cubic Laves phase ytterbium dialuminide
functional: DFT-r2SCAN
average volume per atom: 20.0 Å^3/atom

pyrite-type nickel disulfide
functional: PBE0
average volume per atom: 15.8 Å^3/atom
measured: volume 15.32 Å³/atom (295 K, diffraction)

LaOs4Sb12 [Im-3]
functional: r2SCAN+rVV10
average volume per atom: 23.9 Å^3/atom

8H hexagonal perovskite LiBa4Ta3O12
functional: DFT-HSE06
average volume per atom: 13.9 Å^3/atom
measured: volume 13.91 Å³/atom (diffraction)

rhombohedral AgAsSe2 [No. 166]
functional: revTPSS
average volume per atom: 21.0 Å^3/atom
measured: volume 22.54 Å³/atom (diffraction)

B2 ZrRu [No. 221]
functional: B3LYP
average volume per atom: 17.7 Å^3/atom
measured: volume 17.16 Å³/atom (diffraction)

Ta5Ge3 [I4/mcm]
functional: optB88-vdW
average volume per atom: 16.7 Å^3/atom

monoclinic potassium trimolybdate [No. 15]
functional: r2SCAN0
average volume per atom: 16.1 Å^3/atom
measured: volume 16.02 Å³/atom (diffraction)

C54 titanium disilicide [No. 70]
functional: r2SCAN0
average volume per atom: 13.7 Å^3/atom
measured: volume 14.14 Å³/atom (diffraction)

monoclinic aluminum bromide [No. 14]
functional: vdW-DF-cx
average volume per atom: 33.2 Å^3/atom
measured: volume 34.16 Å³/atom (293 K, diffraction)

hexagonal Sc5Pb3 [No. 193]
functional: r2SCAN+D4
average volume per atom: 24.0 Å^3/atom
measured: volume 23.90 Å³/atom (diffraction)

orthorhombic potassium ferrite [No. 61]
functional: PBE+U
average volume per atom: 16.4 Å^3/atom
measured: volume 15.55 Å³/atom (diffraction)